Computed values

Formula, Symmetry, System, Theory, Remark, Result, experiment
orthorhombic perovskite PrInO3, -, "praseodymium-on-indium antisite defect, at the chemical potential limit most favorable to the defect", r2SCAN with HSE06 band edges, -, formation energy E_f of the defect with charge 0 for a Fermi level at the top of the valence band 1.22 eV, -
V3Cr2Rh intermetallic, P4/mmm, -, r2SCAN+SOC, -, Cr orbital moment for magnetization along the c axis -0.005 μ_B; Cr orbital moment for magnetization along the a axis -0.004 μ_B, -
cesium mercury telluride CsHgTe2, Cccm, -, r2SCAN+rVV10, -, principal EFG component Vzz at the Hg site -6.44 ×10²¹ V/m²; EFG asymmetry parameter η at the Hg site 0.54, -
Nd3Pt2 intermetallic, R-3, -, r2SCAN, -, principal EFG component Vzz at the Pt site -18.6 ×10²¹ V/m²; EFG asymmetry parameter η at the Pt site 0.22, -
Ag2CdSnSe2S2, Fmm2, -, r2SCAN+rVV10, -, "r.m.s. amplitude of vibration of tin parallel to the a axis at 298 K 0.120 Å; RMS atomic displacement (Sn, b axis, 298 K) 0.123 Å; u_rms of Sn along c at 298 K 0.121 Å; r.m.s. amplitude of vibration of selenium parallel to the a axis at 298 K 0.208 Å; RMS atomic displacement (Se, b axis, 298 K) 0.131 Å; u_rms of Se along c at 298 K 0.141 Å", -
As2Se3, P-3m1, -, r2SCAN+SOC, "The undoped crystal's own electrons and holes change the coefficient by 10 μV/K or more up to 10¹⁸ per cm³ at 600 K and up to 10¹⁹ at 900 K, and the second set's often at heavier doping and lower temperature too. Those values, of which some even have their sign reversed, hang on the gap, and on giving electrons and holes the same relaxation time. r2SCAN usually makes a gap too narrow. HSE06 gives these bands a gap of 0.83 eV", intrinsic conductivity normalised by the relaxation time τ at 300 K 2.5e-05 ×10¹⁸ per Ω m s, -
BaGe4O9, P321, "lanthanum dopant on a barium site, at the chemical potential limit most favorable to the defect", r2SCAN with HSE06 band edges, "further charges may be stable; The perfect crystal gains by a distortion that a defect or a carrier set off in another calculation, so it is probably unstable at 0 K, and these numbers are for the undistorted form", formation energy E_f of the defect with charge +1 for a Fermi level at the top of the valence band -2.62 eV, -
barium bismuth fluoride Ba2BiF8, Imm2, -, r2SCAN, -, conduction-band effective mass along b 13 mₑ, -
CuPS3, C2/m, -, HSE06, -, calculated energy gap 0.42 eV, "CuPS3 (P42/mnm): band gap 2.2 eV (298 K, UV-vis diffuse reflectance)"
bismuth magnesium fluoride BiMgF6, R-3, -, HSE06, -, "calculated smallest direct band-gap energy Eg,dir 1.58 eV; calculated SOC-corrected band gap 1.33 eV", -
rhombohedral LaAlO3, R-3c, magnesium dopant on an aluminum site paired with a magnesium dopant on an aluminum site, HSE06, the host may rearrange around Mg_Al–Mg_Al(+1); a level of Mg_Al–Mg_Al may be missing, E_bind for Mg_{Al}× + Mg_{Al}• -> (Mg_{Al}-Mg_{Al})• (isolated defects minus complex) 0.52 eV, -
manganese niobium selenide MnNb3Se6, P6322, "neutral niobium vacancy defect, 4f site at (1/3, 2/3, 0.0), Nb-rich limit", r2SCAN, ends as Mn on Nb's site beside a vacancy of Mn, change in total magnetic moment -2.7 μ_B, -